{"compound": "O8 Si1 Sn6", "space_group": "P6₃mc", "system": "uniaxially strained by -1% along [0001]", "method": "PBE", "lattice parameter a [Å]": 7.423, "c [Å]": 11.94, "calculated density [g/cc]": 5.063, "average nearest-neighbor distance ⟨d_NN⟩ [Å]": 1.956, "d_min(Sn–first shell) [Å]": 2.091, "maximum distance from Sn to its first-shell neighbors [Å]": 2.116, "measured": "unstrained O8 Si1 Sn6 (P63mc): a = 7.374, c = 11.96 Å (diffraction)"}
{"compound": "Al1 Bi1 In1 P1", "space_group": "R3m", "method": "PBEsol", "cell volume per atom [Å³/atom]": 28}
{"compound": "AlCl3", "system": "sheet, +2% biaxial strain in its plane", "method": "PBE", "remark": "without LO-TO splitting", "highest Γ-point phonon frequency [cm⁻¹]": 461}
{"compound": "AgSbSeTe", "space_group": "P3m1", "system": "+1% biaxial strain in the (0001) plane", "method": "PW91", "remark": "doubtful: the gap is so narrow that the bands may be crossed or inverted", "calculated band gap [eV]": 0.1}
{"compound": "wurtzite ZnTe", "space_group": "P63mc", "method": "PBE", "frequency of the lowest Γ-point optical mode (negative values denote imaginary frequencies) [cm⁻¹]": 40.94}
{"compound": "Sn3Si2C3", "space_group": "Pm", "method": "PBEsol", "mean radius of the first coordination shell around the tin site [Å]": 2.227}
{"compound": "CaZnSn2", "space_group": "P4/mmm", "method": "PBEsol+D3(BJ)", "calculated band gap [eV]": 0.0}
{"compound": "Al1 N3 Sc2", "space_group": "P3̄m1", "method": "PET-MAD-S 1.6+D3(BJ) (machine-learned potential)", "G_VRH [GPa]": 171.2, "Young's modulus (Voigt–Reuss–Hill average) [GPa]": 408.5, "elastic stiffness coefficient c11 [GPa]": 458.1, "elastic stiffness coefficient c12 [GPa]": 114.2, "elastic stiffness coefficient c13 [GPa]": 88.26, "elastic stiffness coefficient c33 [GPa]": 496.3}
{"compound": "LuF3", "space_group": "P-3m1", "system": "+2.4% biaxial strain in the (0001) plane", "method": "PBE", "remark": "without LO-TO splitting", "highest Γ-point phonon frequency [cm⁻¹]": 424, "measured": "unstrained LuF3 (Pnma): highest zone-centre phonon = 528 cm⁻¹ (295 K, polarized Raman)"}
{"compound": "InAl2BN4", "space_group": "Cm", "method": "PBE", "mean distance d_avg of the 4 nearest atoms from the Al site [Å]": 1.918}
{"compound": "Al1 Ga1 In2 O6", "space_group": "R3", "system": "biaxially strained by +0.8% in the (0001) plane", "method": "WC", "remark": "doubtful", "harmonic average of the effective mass of holes over crystal directions [m₀]": 2.078}
{"compound": "HfGeO4", "space_group": "I41/a", "method": "PBE", "cell volume per atom [Å³/atom]": 11, "measured": "volume = 10.34 Å³/atom (diffraction)"}
{"compound": "Au1 Co1 Cu1 Sn1", "space_group": "P3m1", "method": "PET-OMat-S (machine-learned potential)", "remark": "without LO-TO splitting", "highest Γ-point phonon frequency [cm⁻¹]": 242}
{"compound": "In3 Sb1 Se3 Te3", "space_group": "Pm", "system": "keeping the Bi₃SbSe₃Te₃ lattice", "method": "PBE+rVV10L", "average DOS within approximately ±0.2 eV of the Fermi level [states/eV per atom]": 0.194}
{"compound": "Ga2 S1 Se1", "space_group": "P6̄m2", "system": "uniaxially strained by -1.6% along [11̄00]", "method": "PBE+D3(BJ)", "average strain perpendicular to the loading direction [%]": 0.387}
{"compound": "Ga2NAs", "space_group": "P3m1", "system": "-0.5% biaxial strain in the (10-10) plane", "method": "PBE+D3", "cell volume per atom [Å³/atom]": 17}
{"compound": "Cu2 O1", "space_group": "Pn3̄m", "system": "uniaxial strain ∥ [111]: +3%, transverse dimensions constant", "method": "PBEsol", "remark": "without LO-TO splitting", "highest Γ-point phonon frequency [cm⁻¹]": 632, "measured": "unstrained Cu2 O1 (Pn-3m): highest zone-centre phonon = 79 meV (Γ4- (Γ15-) mode)"}
{"compound": "As2 Ga3 In2 N3", "space_group": "R3m", "method": "PET-MAD-S 1.6 (machine-learned potential)", "remark": "doubtful: it includes the strain energy of another functional's geometry", "E_form [eV/atom]": -0.2}
{"compound": "Bi1 Sb1 Se3", "space_group": "Pnma", "method": "r²SCAN+rVV10", "remark": "doubtful: it includes the strain energy of another functional's geometry", "E_form [eV/atom]": -0.4}
{"compound": "CrTiCN", "space_group": "Cm", "system": "-1.2% biaxial strain in the (001) plane", "method": "LDA", "average DOS within approximately ±0.4 eV of the Fermi level [states/eV per atom]": 0.566, "highest spin magnetic moment among all atomic sites [μ_B]": 1.266}
{"compound": "sapphire (Al₂O₃)", "system": "at 5 GPa", "method": "PBEsol", "remark": "without LO-TO splitting", "highest Γ-point phonon frequency [cm⁻¹]": 758, "measured": "Al2O3 (corundum, R-3c) at ambient pressure: highest zone-centre phonon = 751 cm⁻¹ (ceramic, Raman backscattering)"}
{"compound": "Ag1 Co1 Cu3", "space_group": "I4mm", "system": "biaxially strained by -0.8% in the (001) plane", "method": "PBEsol", "relative change in the (001) interplanar spacing [%]": 1.160}
{"compound": "Al1 In1 N1 Sb1", "space_group": "R3m", "method": "revPBE+D3", "remark": "doubtful: it includes the strain energy of another functional's geometry", "E_form [eV/atom]": 0.0}
{"compound": "Ga2 S2 Te1", "space_group": "I4₁md", "method": "r2SCAN", "lattice parameter a [Å]": 7.131, "c [Å]": 10.22, "calculated density [g/cc]": 4.234, "average nearest-neighbor distance ⟨d_NN⟩ [Å]": 2.350}
{"compound": "Ba2 Mo1 O6 Zn1", "space_group": "Fm3̄m", "system": "at 4 GPa", "method": "HSE06", "calculated minimum vertical band gap [eV]": 3.647}
{"compound": "Al8 Co2 Fe1 Ni1", "space_group": "P4/mmm", "system": "at 4 GPa", "method": "EAM (force field)", "cell volume per atom [Å³/atom]": 16}
{"compound": "B2 Mg1 O6 Zr1", "space_group": "R3̄", "method": "PBE", "remark": "doubtful: it includes the strain energy of another functional's geometry", "E_form [eV/atom]": -2.8}
{"compound": "Al1 F3", "space_group": "Pm3̄m", "method": "PBEsol", "calculated band gap [eV]": 7.6, "measured": "Al1 F3 (R-3c): band gap = 11.0 eV (approximate value)"}
{"compound": "Li1 Rh1", "space_group": "P6̄m2", "system": "biaxially strained by -2% in the (0001) plane", "method": "LDA", "remark": "without LO-TO splitting", "highest Γ-point phonon frequency [cm⁻¹]": 472}
{"compound": "Cu2 Ga1 S4 Tl1", "space_group": "I4̄", "method": "MACE-MPA-0+D3(BJ) (machine-learned potential)", "remark": "without LO-TO splitting", "highest Γ-point phonon frequency [cm⁻¹]": 319}
{"compound": "LaScO3", "space_group": "P3m1", "method": "WC", "calculated band gap [eV]": 3.5, "measured": "LaScO3 (Pnma): band gap = 6.0 eV (onset of optical conductivity)"}
{"compound": "Cs4SnGeCl12", "space_group": "R-3m", "method": "PET-OMat-S (machine-learned potential)", "cell volume per atom [Å³/atom]": 34}